Calculations on mercury selenide (HgSe) [Pnma, No. 62] with PET-OMAD-S+D3(BJ) (machine-learned potential) (remark: doubtful: it relaxed to a cell whose proportions differ from the given one's by over 8%; without LO-TO splitting) yield a maximum zone-center phonon frequency (no LO-TO splitting) of 193 cm⁻¹. As measured, HgSe (F-43m) has a highest zone-centre phonon of 132 cm⁻¹ (far-infrared reflectivity).

With EAM (force field), we obtain for intermetallic TiCu4Al [Cmmm, No. 65] (remark: without LO-TO splitting) a maximum zone-center phonon frequency (no LO-TO splitting) of 284 cm⁻¹.

With r²SCAN, we obtain for Cu3As [P6322] (remark: without LO-TO splitting) a maximum zone-center phonon frequency (no LO-TO splitting) of 244 cm⁻¹.

With GGA-PBEsol, we obtain for sodium strontium tin bromide (Na2SrSnBr6) [R3, No. 146] (at the lattice parameters of Na2CaSnBr6) (remark: without LO-TO splitting) a maximum zone-center phonon frequency (no LO-TO splitting) of 170 cm⁻¹.

Calculations on strontium lithium antimonide (SrLiSb) [P-6m2, No. 187] with HSE (remark: without LO-TO splitting) yield a maximum zone-center phonon frequency (no LO-TO splitting) of 383 cm⁻¹.

Calculations on Al4N3P [P3m1, No. 156] with GGA-PBEsol (remark: without LO-TO splitting) yield a maximum zone-center phonon frequency (no LO-TO splitting) of 745 cm⁻¹.

Calculations on intermetallic TiCrNiAl [F-43m, No. 216] (+2.4% uniaxial deformation along [001]) with MACE-MPA-0 (machine-learned potential) (remark: without LO-TO splitting) yield a maximum zone-center phonon frequency (no LO-TO splitting) of 298 cm⁻¹.

With MACE-MPA-0+D3(BJ) (machine-learned potential), we obtain for Se4O9 [R-3, No. 148] (-1% isotropic strain within the (0001) plane) (remark: without LO-TO splitting) a maximum zone-center phonon frequency (no LO-TO splitting) of 737 cm⁻¹.

Calculations on cadmium scandium sulfide (CdScS2) [R-3m, No. 166] with PET-OMAD-S (machine-learned potential) (remark: without LO-TO splitting) yield a maximum zone-center phonon frequency (no LO-TO splitting) of 314 cm⁻¹.

With rigid-ion Morse (force field), we obtain for thortveitite-type Sc2Ge2O7 [C2/m, No. 12] (remark: without LO-TO splitting) a maximum zone-center phonon frequency (no LO-TO splitting) of 1054 cm⁻¹.

With Tersoff (force field), we obtain for BeO [Pm-3n] (at 15 GPa) (remark: without LO-TO splitting) a maximum zone-center phonon frequency (no LO-TO splitting) of 1313 cm⁻¹. Experiment gives BeO (bromellite, P63mc) at ambient pressure a highest zone-centre phonon of 1097 cm⁻¹ (Raman).

Calculations on Ti2SSe2Te [P3m1, No. 156] (at the lattice parameters of Hf2SSe2Te) with rVV10 (remark: without LO-TO splitting) yield a maximum zone-center phonon frequency (no LO-TO splitting) of 270 cm⁻¹.

With GGA-PBEsol, we obtain for Mg2Si2P3As [C2, No. 5] (remark: without LO-TO splitting) a maximum zone-center phonon frequency (no LO-TO splitting) of 474 cm⁻¹.

With GGA-PBEsol, we obtain for cesium tantalum bismuth oxide (Cs3Ta2BiO9) [P-3m1, No. 164] (remark: without LO-TO splitting) a maximum zone-center phonon frequency (no LO-TO splitting) of 744 cm⁻¹.

With r²SCAN, we obtain for potassium cadmium tin sulfide (K2CdSnS4) [I-4, No. 82] (under 1 GPa) (remark: without LO-TO splitting) a maximum zone-center phonon frequency (no LO-TO splitting) of 361 cm⁻¹.

Calculations on Mg2Hg3S4Te [R3m] with GGA-PBEsol (remark: without LO-TO splitting) yield a maximum zone-center phonon frequency (no LO-TO splitting) of 360 cm⁻¹.

Calculations on SrMgIn2 [Fm-3m] with GGA-PBEsol (remark: without LO-TO splitting) yield a maximum zone-center phonon frequency (no LO-TO splitting) of 151 cm⁻¹.

With SevenNet-l3i5 (machine-learned potential), we obtain for B7P2Bi3Sb2 [R3m, No. 160] (under 5 GPa) (remark: without LO-TO splitting) a maximum zone-center phonon frequency (no LO-TO splitting) of 768 cm⁻¹.

Calculations on rubidium thallium selenide (RbTlSe) [R3m, No. 160] with MACE-MPA-0 (machine-learned potential) (remark: without LO-TO splitting) yield a maximum zone-center phonon frequency (no LO-TO splitting) of 116 cm⁻¹.

With GGA-PBEsol, we obtain for intermetallic TaNi [P4/nmm, No. 129] (-0.75% isotropic strain within the (001) plane) (remark: without LO-TO splitting) a maximum zone-center phonon frequency (no LO-TO splitting) of 228 cm⁻¹.

With HSE, we obtain for intermetallic CaCdGa3 [I-4m2, No. 119] (remark: without LO-TO splitting) a maximum zone-center phonon frequency (no LO-TO splitting) of 248 cm⁻¹.

Calculations on LaMg2Ag4 [I4/mmm] with PET-OMAD-S (machine-learned potential) (remark: without LO-TO splitting) yield a maximum zone-center phonon frequency (no LO-TO splitting) of 347 cm⁻¹.

Calculations on intermetallic W4CuGa [I422, No. 97] with GGA-PBEsol (remark: without LO-TO splitting) yield a maximum zone-center phonon frequency (no LO-TO splitting) of 320 cm⁻¹.

Calculations on In4BSb5 [Imm2] (+1% biaxial strain in the (001) plane, other dimensions held) with GGA-PBEsol (remark: without LO-TO splitting) yield a maximum zone-center phonon frequency (no LO-TO splitting) of 515 cm⁻¹.